We ran PET-OMat-S (machine-learned potential) on Ge2N2O in Cmc21 (+0.5% biaxial strain in the (001) plane) and found that its atomic volume is 14.4 Å³/atom. When unstrained Ge2N2O (Cmc21) is measured, the volume is 13.68 Å³/atom (diffraction). We ran GFN1-xTB (tight binding) on MoIr9 in P-6m2 and found that its atomic volume is 15.7 Å³/atom. We ran CHGNet 0.3.0 (machine-learned potential) on Ti3MoSi8 in C222 (+1% biaxial strain in the (001) plane) and found that its atomic volume is 14.1 Å³/atom. When WMoN2 in P-6m2 (+1.2% biaxial strain in the (0001) plane) is calculated with PET-OMat-S (machine-learned potential), the atomic volume is 10.3 Å³/atom. We ran LDA on La2SSe2 in P-6m2 (-1.5% biaxial strain in the (10-10) plane) and found that its atomic volume is 32.5 Å³/atom. When NiAs-type NiBi in P63/mmc is calculated with PET-OMat-S (machine-learned potential), the atomic volume is 19.6 Å³/atom. We ran PBEsol on InScMn₂O₆ in P-3m1 (-3.6% (0001) biaxial strain) and found that its atomic volume is 10.8 Å³/atom. When LaCrTeO₆ in P312 is calculated with r2SCAN, the atomic volume is 13.4 Å³/atom.